Simulation summary

crystal, space group, case, method, remark, result, observed
Cd2SeTe, R3m, (0001) in-plane biaxial strain of +1%, DFT-PBE, -, lowest Γ-point phonon frequency excluding acoustic modes (imaginary reported as negative) 31.71 cm^-1, -
LaLuAl2O6, I-42m, "+2% uniaxial strain along [110], other dimensions held", DFT-PBE, -, avg. NN distance rNN 2.015 angstrom; shortest La–neighbor distance in the first coordination shell 2.495 angstrom; longest La–X distance (X = first-shell neighbor) 2.944 angstrom, -
TlLa3, Pm-3m, (001) in-plane biaxial strain of +1.2%, CHGNet 0.3.0 (machine-learned potential), -, volume 32.9 Å^3/atom, unstrained TlLa3 (Pm-3m): volume 33.75 Å³/atom (diffraction)
AlAg, P-6m2, -, DFT-PBE, -, cell length a 2.978 angstrom; cell length c 4.408 angstrom; mass per unit volume 6.614 g/cc; avg. NN distance rNN 2.795 angstrom; shortest Ag–neighbor distance in the first coordination shell 2.795 angstrom; longest Ag–X distance (X = first-shell neighbor) 2.978 angstrom, -
AlGa5As5P, P3m1, -, MACE-MPA-0 (machine-learned potential), -, lowest Γ-point phonon frequency excluding acoustic modes (imaginary reported as negative) 37.86 cm^-1, -
rhombohedral MoS2, -, at a pressure of 4 GPa, GW (G₀W₀@PBE), -, calculated band gap Eg 0.92 eV, -
Ge4SSe3, Pm, -, rev-vdW-DF2, doubtful, direction-averaged hole mass mh (harmonic mean) 0.473 m₀, -
ScGaO3, R-3c, -, DFT (r2SCAN), -, formation energy -2.84 eV atom⁻¹, -
SnGe9, Imm2, -, MACE-MPA-0 (machine-learned potential), -, G_Hill 35.60 GPa; isotropic Young's modulus in the Voigt–Reuss–Hill (VRH) scheme 90.81 GPa; ν_VRH 0.276; calculated Vickers hardness (empirical relation) 5.376 GPa; longitudinal wave velocity of the polycrystalline aggregate 4.676 km/s; polycrystalline shear wave velocity 2.603 km/s, -
Fe2P-type Pt2Ge, P-62m, +2.25% uniaxial strain along [1-100], revPBE, -, DOS near EF (about ±0.2 eV) 0.216 states/eV per atom, -
Co3Ru3Nb2, P-4m2, uniaxial strain ε = -0.5% along [100], RPBE, -, calculated band gap Eg 0.00 eV, -
NiCo2RuSi8, C2/m, at a pressure of 9 GPa, DFT-PBE, -, cell length a 12.65 angstrom; lattice parameter b 3.756 angstrom; cell length c 6.592 angstrom; mass per unit volume 5.401 g/cc; avg. NN distance rNN 2.289 angstrom; shortest Ni–neighbor distance in the first coordination shell 2.300 angstrom, -